Calculated properties

Calculations on Sc₄B₂SbTe (space group P-6m2) with PBEsol (remark: without LO-TO splitting) yield a highest optical phonon frequency at Γ of 524 cm⁻¹. With r2SCAN, we obtain for TiTa₂C₃ (space group C2/m) a lattice parameter along the a axis of 5.414 angstrom, a b-axis length of 9.379 angstrom, a c lattice constant of 3.128 angstrom, a density of 11.42 g/cm³, an average nearest-neighbor distance ⟨dNN⟩ of 2.198 angstrom and a mean separation ⟨d⟩ between titanium and its 6 closest neighbors of 2.202 angstrom. Calculations on In₂S₃ (space group R-3c) with MACE-MPA-0 (machine-learned potential) (remark: without LO-TO splitting) yield a highest optical phonon frequency at Γ of 311 cm⁻¹. Experiment gives In2S3 (beta, I41/amd) a highest zone-centre phonon of 368 cm⁻¹ (300 K, Raman). Calculations on CdSn₄Te₅ (space group I4) with vdW-DF3-opt1 yield a theoretical band-gap energy of 0.0 eV. Calculations on Sn₂Ge₃SiN₈ (space group R3m) (+1.5% [0001] uniaxial strain) with PBEsol yield a lowest zone-centre optic mode frequency (negative when imaginary) of 117.2 cm⁻¹, a mean κ_lat (T = 300 K) of 11.60 W m-1 K-1, a κL (⊥ c, 300 K) of 12.16 W m-1 K-1 and a mean phonon thermal conductivity κph at 300 K, excluding phonon-isotope scattering of 11.84 W m-1 K-1. With PBEsol, we obtain for Mn2P (space group P4/nmm) (remark: not the ground state) a lowest zone-centre optic mode frequency (negative when imaginary) of 153.5 cm⁻¹. Calculations on ZrOsSi (space group P-62m) (fixed ZrOsGe cell) with PBEsol yield an electronic density of states near the Fermi level (within about 0.2 eV) of 0.470 states/eV per atom. Calculations on InGa2P3 (space group I-4m2) (+1.2% biaxial strain in the (001) plane) with HSE06 yield a volume of 22 Å³ per atom. Calculations on K₂Li₂SeTe (space group P4mm) (-2.4% [110] uniaxial strain) with LDA yield a lowest zone-centre optic mode frequency (negative when imaginary) of 80.77 cm⁻¹, a mean high-frequency relative permittivity of 4.485 and an isotropically averaged refractive index n(λ → ∞) of 2.118. With r2SCAN+D3(BJ), we obtain for Ag3ScIn2Te6 (space group C2) (remark: doubtful) a mean high-frequency relative permittivity of 8.565 and an isotropically averaged refractive index n(λ → ∞) of 2.927. With SevenNet-0 (machine-learned potential), we obtain for Ba3Lu4O9 (space group R32) (+2% biaxial strain in the (0001) plane) a volume of 17 Å³ per atom. Experimentally, unstrained Ba3Lu4O9 (R3) has a volume of 16.24 Å³/atom (diffraction). Calculations on Mg₂Hg₄Se₃S₃ (space group P1) with HSE06 yield a ΔEf of -0.7 eV atom⁻¹.